Simulation summary

Crystal  Symmetry  Case  lab value  Functional  Remark  Cell volume per atom [Å³/atom]
NbCo2NiSi5  P3m1  uniaxial strain ∥ [1-100]: +1%  -  PET-MAD-S 1.6 (machine-learned potential)  -  13.5
Sc4TiNi5  P4/mmm  -  -  r2SCAN  -  15.2
cesium hexafluorobromate  R-3m  -  CsBrF6 (R-3): volume = 17.48 Å³/atom (diffraction)  AM05  -  19.0
Ge4Zn2O4Br3Cl  P1  at 2 GPa  -  BEEF-vdW  -  18.9
h-TiAl2  -  at 3 GPa  TiAl2 (Cmmm) at ambient pressure: volume = 16.09 Å³/atom (diffraction)  HSE06  -  15.3
AcCuF6  R-3m  -  -  SevenNet-l3i5+D3(BJ) (machine-learned potential)  not the ground state  12.5
C6H5NO3  P21/m  at 2 GPa  C6H5NO3 (P21/m) at ambient pressure: volume = 9.91 Å³/atom (125 K, diffraction)  rVV10  -  8.8
Cu2HgGeSe3Te  Ama2  -  -  PET-MAD-S 1.6 (machine-learned potential)  -  24.6
WSn2Se6  P-6m2  -  -  r2SCAN+rVV10  -  25.0
Cr3Ni  Pm-3n  -  -  MEAM (force field)  -  12.1
Hf2PtS6  P-3m1  -  -  r2SCAN+D3(BJ)  -  21.0
rhombohedral bismuth ferrite  R3c  ε_biax = +1% in the (11-20) plane  unstrained BiFeO3 (R3c): volume = 12.48 Å³/atom (diffraction)  PBEsol  -  12.2
Sr3PbH2  Cmcm  -  -  PBEsol  -  26.5
beta-manganese pyrovanadate  -  -  volume = 12.85 Å³/atom (diffraction)  r2SCAN+rVV10  -  12.2
L12 TiPt3  Pm-3m  uniaxial strain ∥ [001]: +0.5%  unstrained TiPt3 (Pm-3m): volume = 14.80 Å³/atom (diffraction)  r2SCAN  -  15.1
cubic K2SnCl6  Fm-3m  -1.5% uniaxial strain along [110]  unstrained K2SnCl6 (Fm-3m): volume = 27.45 Å³/atom (diffraction)  PET-MAD-S 1.6 (machine-learned potential)  -  27.6